{"compound": "ErCu4Cd", "space_group": "F-43m", "method": "DFT-r2SCAN", "mean atomic volume [Å³ per atom]": 15.0, "expt.": "volume 15.40 Å³/atom (diffraction)"}
{"compound": "SmInS3", "space_group": "Pmc21", "method": "DFT-r2SCAN", "mean atomic volume [Å³ per atom]": 23.4}
{"compound": "Sr3In2P4", "space_group": "Pnnm", "method": "r2SCAN+rVV10", "mean atomic volume [Å³ per atom]": 26.6}
{"compound": "La2Ni2Zn", "space_group": "Immm", "method": "DFT-r2SCAN", "mean atomic volume [Å³ per atom]": 20.3}
{"compound": "TaNb4Sb2", "space_group": "I4/mmm", "method": "r2SCAN+rVV10", "mean atomic volume [Å³ per atom]": 19.7}
{"compound": "Zn2Ni3SbO8", "space_group": "R-3m", "method": "DFT-r2SCAN", "mean atomic volume [Å³ per atom]": 10.7}
{"compound": "LiMgAg3", "space_group": "P21/m", "method": "DFT-r2SCAN", "mean atomic volume [Å³ per atom]": 17.0}
{"compound": "Fe4Ni15Al", "space_group": "P4/mmm", "method": "DFT-r2SCAN", "mean atomic volume [Å³ per atom]": 10.8}
{"compound": "BaScPd2", "space_group": "Pmmn", "method": "r2SCAN+rVV10", "mean atomic volume [Å³ per atom]": 26.0}
{"compound": "Ra5CrN5", "space_group": "C2/m", "method": "r2SCAN+rVV10", "mean atomic volume [Å³ per atom]": 26.2}
{"compound": "LiBaSb", "space_group": "P63/mmc", "method": "DFT-HSE06", "mean atomic volume [Å³ per atom]": 31.8, "expt.": "volume 31.22 Å³/atom (293 K, diffraction)"}
{"compound": "Hf4N3", "space_group": "R-3m", "method": "DFT-r2SCAN", "mean atomic volume [Å³ per atom]": 13.2}
{"compound": "Li2CuCoO4", "space_group": "Imma", "method": "DFT-r2SCAN", "mean atomic volume [Å³ per atom]": 8.2}
{"compound": "Mg2ScSbO6", "space_group": "R3", "method": "DFT-r2SCAN", "mean atomic volume [Å³ per atom]": 11.0}
{"compound": "VGe2", "space_group": "P6222", "method": "DFT-r2SCAN", "mean atomic volume [Å³ per atom]": 14.4}
{"compound": "chalcopyrite CuAlTe2", "method": "DFT-r2SCAN", "mean atomic volume [Å³ per atom]": 27.4}
{"compound": "low-temperature La2WO6", "method": "DFT-HSE06", "mean atomic volume [Å³ per atom]": 13.8, "expt.": "La2WO6 (Pmn21): volume 15.04 Å³/atom (298 K, diffraction)"}
{"compound": "KAu5", "space_group": "P6/mmm", "method": "DFT-r2SCAN", "mean atomic volume [Å³ per atom]": 21.4, "expt.": "volume 20.75 Å³/atom (diffraction)"}
{"compound": "YAlCO", "space_group": "P6_3mc", "method": "DFT-r2SCAN", "mean atomic volume [Å³ per atom]": 13.4}
{"compound": "Hf2CuSi2", "space_group": "C2/m", "method": "DFT-r2SCAN", "mean atomic volume [Å³ per atom]": 15.8}
{"compound": "TlTaCl6", "space_group": "C2/c", "method": "r2SCAN+rVV10", "mean atomic volume [Å³ per atom]": 25.8}
{"compound": "Ra3Y4O9", "space_group": "R32", "method": "DFT-r2SCAN", "mean atomic volume [Å³ per atom]": 17.5}
{"compound": "Zn2SiS4", "space_group": "I-4", "method": "DFT-r2SCAN", "mean atomic volume [Å³ per atom]": 20.0}
{"compound": "Ag4Au5Ga2", "space_group": "Pbam", "method": "DFT-r2SCAN", "mean atomic volume [Å³ per atom]": 17.2}
{"compound": "LaIn4", "space_group": "Imma", "method": "DFT-r2SCAN", "mean atomic volume [Å³ per atom]": 26.7}
{"compound": "Hf6PtAl2", "space_group": "P-62m", "method": "DFT-r2SCAN", "mean atomic volume [Å³ per atom]": 20.1}
{"compound": "CuZn2AlSe4", "space_group": "I-42m", "method": "r2SCAN+rVV10", "mean atomic volume [Å³ per atom]": 21.9}
{"compound": "Ba2ScAs2", "space_group": "Ibam", "method": "DFT-r2SCAN", "mean atomic volume [Å³ per atom]": 32.7}
{"compound": "K2MnCr2S6", "space_group": "C2/m", "method": "DFT-r2SCAN", "mean atomic volume [Å³ per atom]": 21.6}
{"compound": "Ti2Mn3Ge", "space_group": "P6_3/mmc", "method": "DFT-r2SCAN", "mean atomic volume [Å³ per atom]": 14.2}
{"compound": "Mn5Ga6", "space_group": "C2/m", "method": "DFT-r2SCAN", "mean atomic volume [Å³ per atom]": 15.0}
{"compound": "Sr5V3O12Cl", "space_group": "P63/m", "method": "DFT-r2SCAN", "mean atomic volume [Å³ per atom]": 15.7, "expt.": "volume 15.70 Å³/atom (diffraction)"}